Simulation summary

compound, space group, functional, atomic volume [A^3/atom], experimental value
hafnia, I4/m, PBEsol, 14.0, HfO2 (P21/c): volume 11.53 Å³/atom (diffraction)